{"compound": "Ga6InP7", "space_group": "Imm2, orthorhombic", "system": "+1.6% biaxial strain in the (001) plane", "method": "r²SCAN", "static permittivity": 11.9}
{"compound": "Ti2S", "space_group": "P63/mmc", "lab value": "Ti2S (Pnnm): volume 14.72 Å³/atom (diffraction)", "method": "HSE06", "volume [Å³/atom]": 15.7}
{"compound": "beta-O7Si2Y2", "system": "+2% biaxial strain in the (001) plane", "method": "r²SCAN", "energy relative to the unstrained cell [meV/atom]": 6.805, "mean in-plane stress, positive in tension [GPa]": 4.141}
{"compound": "Ir3SnV2", "space_group": "P4/mmm, tetragonal", "method": "vdW-DF2", "energy of formation [eV/atom]": -0.23}
{"compound": "Cu2LaO2Te2Y", "space_group": "P4mm, tetragonal", "method": "MACE-MPA-0 (machine-learned potential)", "shear modulus (Hill average) [GPa]": 26.60, "Young's modulus (Hill average) [GPa]": 71.20, "elastic constant C11 [GPa]": 139.4, "elastic constant C12 [GPa]": 45.60, "elastic constant C13 [GPa]": 52.51, "elastic constant C33 [GPa]": 91.40}
{"compound": "wurtzite MgSe", "space_group": "P63mc", "system": "+1.5% uniaxial strain along [1-100]", "lab value": "unstrained MgSe (zinc blende, F-43m): band gap 4.05 eV (300 K)", "method": "LDA", "computed band gap [eV]": 2.51}
{"compound": "CuHf3Ru2", "space_group": "P4/mmm, tetragonal", "method": "MACE-MPA-0 (machine-learned potential)", "remark": "without LO-TO splitting", "top optical phonon [cm-1]": 166}
{"compound": "Al2As2GaN", "space_group": "Cm, monoclinic", "method": "r²SCAN", "density of states within about 0.4 eV of the Fermi level [states/eV per atom]": 0.081}
{"compound": "K2HfF4BrCl", "space_group": "Cm", "method": "PBEsol", "shear modulus (Hill average) [GPa]": 9.11, "Young's modulus (Hill average) [GPa]": 22.74, "highest zone-centre vibration of the computed cell [cm⁻¹]": 568.2, "Poisson's ratio (Hill average)": 0.248, "longitudinal speed of sound in a polycrystal [km/s]": 2.670, "transverse speed of sound in a polycrystal [km/s]": 1.546}
{"compound": "Cd4SSeTe2", "space_group": "P-42m, tetragonal", "method": "HSE06", "computed band gap [eV]": 1.36}
{"compound": "P4V", "space_group": "C2/c, monoclinic", "method": "HSE06", "volume [Å³/atom]": 15.3}
{"compound": "Ga2NSb", "space_group": "Pmc21, orthorhombic", "system": "-1.2% uniaxial strain along [100]", "method": "r²SCAN", "lattice constant a [Å]": 3.650, "lattice constant b [Å]": 6.651, "lattice constant c [Å]": 6.141, "density [g/cm³]": 6.132, "mean distance to the nearest neighbour [Å]": 2.159, "shortest distance from Sb to its first shell of neighbours [Å]": 2.603}
{"compound": "AgSn2", "space_group": "Pnnm, orthorhombic", "method": "HSE06", "energy of formation [eV/atom]": 0.17}
{"compound": "Ge3Si5Ti2W2", "space_group": "P4mm, tetragonal", "method": "r²SCAN", "computed band gap [eV]": 0.00}
{"compound": "AlAuS2", "space_group": "C2/c, monoclinic", "method": "PET-OMat-S (machine-learned potential)", "energy of formation [eV/atom]": -0.70}
{"compound": "O6Ra2TaTl", "space_group": "Fm-3m, cubic", "method": "PBEsol", "remark": "doubtful", "hole mass (harmonic mean over directions) [m_e]": 0.741}
{"compound": "Pt5AlGe", "space_group": "P4/mmm", "method": "MS-PBEl", "energy of formation [eV/atom]": -0.63}
{"compound": "Sb2Se2Te", "space_group": "R-3m, rhombohedral", "system": "+4.5% shear strain between [11-20] and [0001]", "method": "rVV10", "remark": "doubtful: the gap is so narrow that the bands may be crossed or inverted", "computed smallest direct gap [eV]": 0.110}
{"compound": "Be4Se5Zn", "space_group": "R3m, rhombohedral", "method": "r²SCAN", "remark": "without LO-TO splitting", "top optical phonon [cm-1]": 565}
{"compound": "Ag2La2SiZn", "space_group": "P3m1, trigonal", "method": "r²SCAN", "density of states within about 0.2 eV of the Fermi level [states/eV per atom]": 0.825, "Drude plasma energy (mean over directions) [eV]": 3.146, "Drude plasma energy (in the basal plane) [eV]": 3.197, "Drude plasma energy (along c) [eV]": 3.042, "resistivity times mean free path, ρλ (mean over directions) [10⁻¹⁶ Ω m²]": 16.82, "resistivity times mean free path, ρλ (in the basal plane) [10⁻¹⁶ Ω m²]": 18.35}
{"compound": "HfRuFeGe", "space_group": "F-43m", "method": "r2SCAN+rVV10", "volume [Å³/atom]": 14.0}
{"compound": "AgTi5", "space_group": "P-6m2", "method": "rVV10", "remark": "doubtful: it includes the strain energy of another functional's geometry", "energy of formation [eV/atom]": 0.04}
{"compound": "AlBNP", "space_group": "Pmm2, orthorhombic", "system": "-2% biaxial strain in the (010) plane", "method": "r²SCAN", "density of states within about 0.2 eV of the Fermi level [states/eV per atom]": 0.147, "mean in-plane stress, positive in tension [GPa]": -4.688}
{"compound": "Cs2Na2HfTe4", "space_group": "C222", "method": "r²SCAN", "volume [Å³/atom]": 44.5}
{"compound": "Cl3Ga", "space_group": "P-1, triclinic", "lab value": "Cl3Ga (C2/m): volume 29.31 Å³/atom (diffraction)", "method": "r2SCAN+D3(BJ)", "remark": "doubtful", "volume [Å³/atom]": 28.9}
{"compound": "TiCoSi", "space_group": "Pnma", "method": "PBEsol", "density of states within about 0.4 eV of the Fermi level [states/eV per atom]": 0.767, "shear modulus (Hill average) [GPa]": 107.6, "Young's modulus (Hill average) [GPa]": 273.1, "Poisson's ratio (Hill average)": 0.269, "longitudinal speed of sound in a polycrystal [km/s]": 7.594, "transverse speed of sound in a polycrystal [km/s]": 4.267}
{"compound": "NiIn", "space_group": "P63/mmc", "method": "HSE06", "volume [Å³/atom]": 17.3}
{"compound": "CaF6Ge", "space_group": "Fm-3m, cubic", "method": "r²SCAN", "static permittivity": 4.4}
{"compound": "Au7V", "space_group": "Fm-3m, cubic", "method": "PBEsol", "volume [Å³/atom]": 16.8}
{"compound": "HgZnS2", "space_group": "P3m1", "method": "PBEsol", "lattice constant a [Å]": 3.948, "lattice constant c [Å]": 6.578, "density [g/cm³]": 6.173, "mean distance to the nearest neighbour [Å]": 2.378}
{"compound": "anticotunnite Li2O", "lab value": "Li2O (Fm-3m): band gap 8.0 eV", "method": "DD-RSH-CAM", "computed band gap [eV]": 9.71}
{"compound": "Se4Te2Zr3", "space_group": "P-3m1, trigonal", "method": "r2SCAN+rVV10", "volume [Å³/atom]": 27.4}